[PET-MAD-S 1.6 (machine-learned potential)] Al4GaP3As2 [Cm]: K0 = 74 GPa
[B1WC] monoclinic Al₆GaNAs₆ [Cm]: calculated band gap = 1.13 eV
[PET-OMat-S (machine-learned potential)] orthorhombic MgHf₂Si₂ [Immm]: enthalpy of formation = -0.54 eV/atom
[DFT-PBEsol] orthorhombic La₂Ba₂S₅ [Ima2]: enthalpy of formation = -2.04 eV/atom
[DFT (r2SCAN)] trigonal RhNiAl₃ [P3m1]: enthalpy of formation = -0.76 eV/atom
[PET-OMat-S (machine-learned potential)] orthorhombic ZnFe₂Sc₂ [Immm] (remark: without LO-TO splitting): highest-frequency Γ mode without LO–TO splitting = 261 cm-1
[hybrid DFT (HSE06)] RbKSrCr2O8 [R3m], +1.5% biaxial strain in the (0001) plane (remark: doubtful): orientationally averaged effective hole mass (harmonic average) = 3.097 m₀
[DFT (r2SCAN)] TlLaIn2Cl6 [R3] (remark: doubtful: it relaxed to a cell whose proportions differ from the given one's by over 8%; without LO-TO splitting): highest-frequency Γ mode without LO–TO splitting = 246 cm-1
[DFT (LDA)] AgCu2Al [P4/mmm]: enthalpy of formation = -0.11 eV/atom
[rev-vdW-DF2] trigonal Zr₂Sn₃SSe₉ [P3m1], +3% uniaxial strain along [11-20]: strain energy = 6.314 meV/atom, uniaxial stress σ (positive in tension) = 2.602 GPa
[DFT-PBEsol] monoclinic AlCdAgTe₃ [Cm]: enthalpy of formation = -0.31 eV/atom
[hybrid DFT (HSE06)] tetragonal Pd₆TaSb [P4/mmm]: calculated band gap = 0.00 eV
[DFT (r2SCAN)] MnNiSn [Cmcm]: enthalpy of formation = -0.18 eV/atom
[PET-MAD-S 1.6 (machine-learned potential)] GeBi2Te4 [R3m], R3m order with 30% unlike pairs (remark: doubtful: it includes the strain energy of another functional's geometry): E_rel (reference: R3̄m ordering, 40% unlike pairs) = 7.548 meV/atom
[PBEsol+DMFT] orthorhombic Bi₄Ti [Ibam]: calculated band gap = 0.00 eV
[DFT (LDA)] cubic Li₂IrMg [F4̄3m]: N(E) within ~0.2 eV of EF = 0.311 states/eV per atom, Voigt–Reuss–Hill shear modulus = 29.07 GPa, Hill-averaged Young's modulus = 77.89 GPa, energy per atom referenced to the I4/mmm structure = -36.77 meV/atom, Poisson's ratio (Hill) = 0.340
[MVS] Ga6PAs5 [C2], +3% uniaxial strain along [100] (remark: doubtful): CBM effective mass = 0.39 m₀
[MS0] cubic CuIrBa₂O₆ [Fm3̄m]: atomic volume = 13.2 Å³/atom
[r2SCAN+rVV10] CoNiCl6 [P-31m]: N(E) within ~0.2 eV of EF = 0.464 states/eV per atom, spin polarisation of the electronic states near the Fermi level = 99.38 %, maximum spin magnetic moment on a single atom = 1.014 μB
[optB86b-vdW] trigonal VHf₄S₈Te₂ [P3m1]: magnetic moment per atom = 0.08 Bohr magnetons per atom
[PET-MAD-S 1.6 (machine-learned potential)] monoclinic indium orthoniobate, -1% biaxial strain in the (001) plane: atomic volume = 11.9 Å³/atom; vs experimental value: unstrained InNbO4 (P2/c): volume = 11.96 Å³/atom (diffraction)
[hybrid DFT (HSE06)] hexagonal InMo₃O₉ [P6mm], +3.6% uniaxial strain along [0001], other dimensions held: calculated band gap = 0.00 eV
[DFT (LDA)] AgAlS2 [P3m1], +1.5% shear strain between [1-100] and [0001] (remark: doubtful): CBM effective mass = 0.36 m₀
[PBEsol+DMFT] Mg6Rh2Pt [P-3m1]: max. long-lived d moment (PM state) = 0.000 μB, highest instantaneous on-site magnetic moment of the d electrons = 0.940 μB, quasiparticle mass renormalisation = 1.035
[HSEsol] monoclinic ordered Rb₀.₅Li₀.₅HBrCl [C2]: calculated band gap = 5.57 eV
[vdW-DF-cx] tetragonal CuMn₄V₅ [P4/mmm], at 9 GPa: N(E) within ~0.2 eV of EF = 0.541 states/eV per atom
[DFT (r2SCAN)] Pd [Fm-3m], +1.5% biaxial strain in the (111) plane: lattice constant a = 3.933 angstrom, mass density = 11.63 g/cm^3, mean nearest-neighbour (NN) spacing = 2.753 angstrom, distance from palladium to the closest atom in its first coordination shell = 2.753 angstrom, maximum first-shell Pd–neighbour separation r_max = 2.809 angstrom, strain along the (111) plane normal = -1.573 %; vs experimental value: unstrained Pd (Fm-3m): a = 3.88 Å, density = 12 g/cm³ (near STP)
[MACE-MPA-0 (machine-learned potential)] Tl2MgCl2I2 [I4/mmm], at 1.5 GPa: K0 = 29 GPa
[DFT (LDA)] trigonal SiC (carborundum) [P3m1], +0.75% shear strain between [11-20] and [0001]: orientationally averaged effective hole mass (harmonic average) = 0.590 m₀, strain energy = 0.296 meV/atom, stress in shear = 1.236 GPa; vs experimental value: unstrained SiC (phase not stated): hole mass = 1 m_e
[r2SCAN+D3(BJ)+SOC] tetragonal Hf₂Ge [I4/mcm], +3% uniaxial strain along [110]: atomic volume = 19.2 Å³/atom
[DFT (r2SCAN)] cubic ScB₃N₄ [P4̄3m], P-42m order: atomic volume = 7.8 Å³/atom
[optB86b-vdW] tetragonal ordered MnGa₀.₅Al₀.₅ [P4/mmm]: enthalpy of formation = -0.15 eV/atom